Computed values

the titanium tantalum vanadium carbide Ti6TaVC4 [#8] was studied in PBE, where its formation energy equals -0.65 eV per atom. Within non-SCC DFTB (tight binding), SiO2 [#15] (-0.8% strain applied along the [001] axis) is found to have a volume of 13.8 Å³ per atom. As measured, unstrained SiO2 (C2/c) has a volume of 17.22 Å³/atom (diffraction). the tin tungsten selenide SnWSe4 [#10] was studied in rev-vdW-DF2, where its volume equals 24.0 Å³ per atom. Within rigid-ion Morse (force field), GeSi3O8 [#5] ((001)-plane biaxial strain: -0.75%) is found to have a volume of 14.2 Å³ per atom. the vanadium bismuth antimonide V3BiSb [#166] ((0001)-plane biaxial strain: +0.5%) was studied in r²SCAN, where its density of states within about 0.2 eV of the Fermi level equals 0.985 states/eV per atom, its energy relative to the unstrained cell equals 0.645 meV/atom and its mean in-plane stress, positive in tension equals 1.065 GPa. 15R-ZnS [R3m] (+3.38% shear strain between [1-100] and [0001]) was studied in BLYP, where its calculated smallest direct gap equals 1.903 eV. In experiments on unstrained ZnS (zinc blende, F-43m), the band gap is 3.7 eV. A15 PbV3 [#223] was studied in WC, where its density of states within about 0.2 eV of the Fermi level equals 1.528 states/eV per atom. Within r²SCAN, the platinum nickel silicide PtNiSi2 [#26] is found to have a density of states within about 0.2 eV of the Fermi level of 0.236 states/eV per atom. Within GLLB-SC, the barium lead hafnium oxide BaPbHf2O6 [#123] ((001)-plane biaxial strain: +1.6%) is found to have a calculated band gap of 6.20 eV. Zn4CdS4Se [#160] (under +4.5% shear between [1-100] and [0001]) was studied in PBE (remark: doubtful: the differences between the cells may be largely numerical noise or rounding), where its mean electron effective mass equals 0.13 electron masses. Cs4Si3Se3 [#42] was studied in PET-OMAD-S (machine-learned potential) (remark: without LO-TO splitting), where its highest zone-center phonon frequency equals 439 cm⁻¹. WMoCuAl5 [P4/mmm] (+1.6% biaxial strain in the (001) plane) was studied in SevenNet-0 (machine-learned potential), where its volume equals 15.0 Å³ per atom.